formula	space group	case	observed	theory	remark	result
cubic ordered BaZr0.5Ti0.5O3	Fm-3m, no. 225	zirconium-site scandium, 1 in 4	undoped BaZr0.5Ti0.5O3 (alloy, Pm-3m): band gap = 3.3 eV (diffuse reflectance)	r2SCAN meta-GGA	-	calculated width of the largest electronic gap close to EF 2.839 eV; calculated energy gap between occupied and unoccupied states 0.000 eV
(101) tetragonal Sc3PdGa2 surface	P4/mmm, no. 123	6.3 Å film	-	PET-MAD-S 1.6 (machine-learned potential)	-	surface energy per unit area 1.46 J m⁻²
monoclinic ordered Al0.5In0.5B4P3Sb2	Pm, no. 6	-	-	r2SCAN meta-GGA	doubtful	conduction-band effective mass 0.36 m_e
(010) orthorhombic MnSnSb2O8 surface	Cmmm, no. 65	10.2 Å film	-	DFT (PBEsol)	not the ground state	surface energy per unit area 0.61 J m⁻²